{"formula": "CdCrF6", "sg": "R-3", "case": "on the lattice of ZnCrF6", "xc": "DFT-r2SCAN", "maximum local spin moment [Bohr magnetons]": 1.715}
{"formula": "WCu₅", "sg": "R32", "xc": "vdW-DF-cx", "maximum local spin moment [Bohr magnetons]": 0.000}
{"formula": "monoclinic NiWO₄", "case": "-1% (001) biaxial strain", "xc": "PBEsol0", "remark": "not the ground state", "maximum local spin moment [Bohr magnetons]": 1.727, "measured": "NiWO4 (P2/c): ordered moment = 2.25 μB (for Ni, by neutron diffraction, on a single crystal)"}
{"formula": "NaRuF6", "sg": "R-3", "case": "-1% biaxial strain in the (0001) plane", "xc": "DFT-r2SCAN", "maximum local spin moment [Bohr magnetons]": 1.841, "strain energy [meV/atom]": 0.112, "average in-plane stress (σ_xx + σ_yy)/2 (tensile > 0) [GPa]": -0.119}
{"formula": "Sr₂CrNbO₆", "sg": "C2/m", "case": "uniaxial [010] strain of +2%", "xc": "BEEF-vdW", "remark": "not the ground state", "maximum local spin moment [Bohr magnetons]": 2.680}
{"formula": "Ba₂RuInO₆", "sg": "Fm3̄m", "case": "+0.5% (111) biaxial strain", "xc": "B1WC", "remark": "not the ground state", "maximum local spin moment [Bohr magnetons]": 2.026}
{"formula": "NaMoCl₆", "sg": "R3̄", "case": "uniaxial [0001] strain of +3%", "xc": "sX-LDA", "maximum local spin moment [Bohr magnetons]": 1.015}
{"formula": "CoSnF6", "sg": "R-3", "xc": "DFT-r2SCAN", "maximum local spin moment [Bohr magnetons]": 2.708}
{"formula": "CaRuO₄", "sg": "I4₁/a", "case": "(001) in-plane biaxial strain of +1%, no out-of-plane cell relaxation", "xc": "DFT-PBEsol", "maximum local spin moment [Bohr magnetons]": 0.796, "strain energy [meV/atom]": 1.608, "average in-plane stress (σ_xx + σ_yy)/2 (tensile > 0) [GPa]": 1.975}
{"formula": "HfVI6", "sg": "C2/m", "case": "+1.5% biaxial strain in the (0001) plane, other dimensions held", "xc": "HSE06+D3(BJ)", "maximum local spin moment [Bohr magnetons]": 2.582}
{"formula": "PuCl₃", "sg": "P6₃/m", "xc": "BLYP+U", "maximum local spin moment [Bohr magnetons]": 5.120}
{"formula": "Sr₂LaRuO₆", "sg": "R3̄", "xc": "PBEsol+SOC", "remark": "not the ground state", "maximum local spin moment [Bohr magnetons]": 1.957, "magnitude of the largest atomic orbital magnetic moment [Bohr magnetons]": 0.031}
{"formula": "Cu₂FeBr₄", "sg": "I4̄2m", "xc": "HSE03", "maximum local spin moment [Bohr magnetons]": 3.622}
{"formula": "Pr₂Ti₂O₅S₂", "sg": "I4/mmm", "xc": "DFT-r2SCAN", "maximum local spin moment [Bohr magnetons]": 1.850}
{"formula": "Cd2MnS3", "sg": "P63mc", "case": "on the lattice of Cd2ZnS3", "xc": "DFT-PBEsol", "maximum local spin moment [Bohr magnetons]": 4.208}
{"formula": "MnCd₃O₄", "sg": "Pmmm", "xc": "HSE12s", "maximum local spin moment [Bohr magnetons]": 4.535}